Computed values

We ran PBEsol on TiRuO4 (Cmmm) and found that its electronic density of states near the Fermi level (within about 0.4 eV) is 0.660 states/eV per atom.

We ran PBE on Pt2GeSi (P21/m) and found that its electronic density of states near the Fermi level (within about 0.2 eV) is 0.263 states/eV per atom.

When a Ga<sub>Si</sub> center in zinc silicate phase II (1 out of 4) is calculated with HSE06, the theoretical max. energy gap near E<sub>F</sub> is 3.674 eV, the theoretical energy separation between the highest filled and lowest empty states is 0.000 eV, the net spin magnetization integrated over the cell is 1 Bohr magnetons and the largest single-site spin moment (m<sub>max</sub>) is 0.177 Bohr magnetons. Experiment gives undoped Zn2SiO4 (willemite, R-3) a band gap of 5.4 eV.

When a neutral V<sub>Ga</sub> center (site 4 of 4) in ordered In<sub>0.5</sub>Ga<sub>0.5</sub>S<sub>0.5</sub>Te<sub>0.25</sub>Se<sub>0.25</sub> (#157) (pure-element reservoirs, 24-atom supercell) is calculated with PET-OMat-S (machine-learned potential) (remark: doubtful: it includes the strain energy of another functional's geometry), the defect formation energy is 2.23 eV.

We ran PBE on the (110) surface of zinc-blende HfC (F-43m) (7.1 Å film) and found that its E<sub>vac</sub> − E<sub>CBM</sub> is 3.03 eV.

When MgIr<sub>2</sub>Si (#225) is calculated with r²SCAN, the theoretical VBM–CBM gap is 0.00 eV.

When TaVN2 (P-6m2) is calculated with PBEsol (remark: doubtful: the average over energy may be far from the value at the Fermi level itself, and can even change the other way), the electronic density of states near the Fermi level (within about 0.4 eV) is 0.161 states/eV per atom.

When a sheet of Ga2TeSe (R3m) (2 layers) is calculated with HSE06@PBE (remark: doubtful), the E<sub>vac</sub> − E<sub>CBM</sub> is 3.53 eV.

We ran LDA on the (110) surface plane of Co<sub>2</sub>PdNi<sub>2</sub> (#107) (3.5 Å thick film) and found that its E<sub>surf</sub> is 2.60 J m⁻².

We ran PBEsol on a Se<sub>Te</sub> center (next to 2 Bi and 1 Sb) in a sheet of BiSbTe<sub>3</sub> (1 out of 12) (remark: doubtful) and found that its E<sub>vac</sub> − E<sub>CBM</sub> is 4.63 eV.

When SrAuSi<sub>3</sub> (#107) is calculated with r²SCAN, the lattice constant a is 4.409 Å, the unit cell dimension c is 9.980 Å, the crystallographic density D<sub>x</sub> is 6.316 g/cm^3, the mean nearest-neighbour distance is 2.673 Å and the separation of the closest pair of atoms is 2.520 Å. Experimentally, SrAuSi3 (I4mm) has a = 4.409, c = 9.947 Å.

We ran PBE on ordered Na<sub>0.5</sub>Li<sub>0.5</sub>H<sub>2</sub>OCl (#63) and found that its heat of formation is -1.35 eV atom⁻¹.

When the (001) surface plane of C11b molybdenum disilicide (11.7 Å thick film) is calculated with PBEsol, the electronic density of states near the Fermi level (within about 0.2 eV) is 0.339 states/eV per atom.

We ran PBEsol on InAlO<sub>3</sub> (#160) (remark: without LO-TO splitting) and found that its top zone-centre optical mode is 648 1/cm.

When B substituting for Si (site 3 of 5) in PbSi5C6 (P3m1) (1 in 15) is calculated with B3LYP (remark: doubtful: the moment doesn't fit the electron count, so bands are partly filled on this k-mesh), the theoretical max. energy gap near E<sub>F</sub> is 0.746 eV, the theoretical energy separation between the highest filled and lowest empty states is 0.000 eV, the net spin magnetization integrated over the cell is 0.556 Bohr magnetons and the largest single-site spin moment (m<sub>max</sub>) is 0.106 Bohr magnetons.

When the (001) surface plane of palladium (Pd) (#225) (9.7 Å thick film) is calculated with r²SCAN+SOC, the E<sub>surf</sub> is 1.74 J m⁻². Experimentally, Pd (fcc, Fm-3m) has a mean surface energy of 2.1 J/m².

We ran LDA on the (100) surface plane of Pd<sub>3</sub>Cu (#139) (7.6 Å thick film) and found that its electronic density of states near the Fermi level (within about 0.2 eV) is 1.383 states/eV per atom.

When a neutral Si<sub>Hf</sub> center (site 1 of 2) in ordered HfGe<sub>0.5</sub>Si<sub>0.5</sub>O<sub>4</sub> (#82) (pure-element reservoirs, 24-atom supercell) is calculated with MACE-MPA-0+D3(BJ) (machine-learned potential), the defect formation energy is 5.85 eV.

We ran rev-vdW-DF2 on a two-dimensional structure of ordered InBr<sub>0.5</sub>I<sub>0.5</sub> (#38) (2-layer stack) (remark: doubtful) and found that its ionization energy is 4.79 eV.

When Cs2PdI6 (I4/mmm) is calculated with HSE06@PBE, the theoretical VBM–CBM gap is 1.24 eV.

When the (010) surface plane of ordered Ge<sub>0.5</sub>Si<sub>0.5</sub>O<sub>2</sub> (#65) (6.1 Å thick film) is calculated with HSE03, the theoretical lowest direct band-gap energy E<sub>dir</sub> is 4.094 eV.

When the (10-10) surface plane of RhCo<sub>2</sub> (#164) (4.5 Å thick film) is calculated with PBE, the E<sub>surf</sub> is 2.24 J m⁻².

When a film with its surfaces parallel to the (10-10) planes of SnCu (thickness ≈ 7 Å, Bi substituted for the outermost Sn) is calculated with PBEsol, the mean nearest-neighbour distance is 2.547 Å, the thickness between the outermost atoms is 6.081 Å and the minimum distance d<sub>min</sub> from a substitution site to any atom in the rest of the slab is 2.740 Å.

We ran PBEsol on the (100) surface plane of HfCoNiSi<sub>2</sub> (#129) (7.4 Å thick film) and found that its work function is 4.66 eV.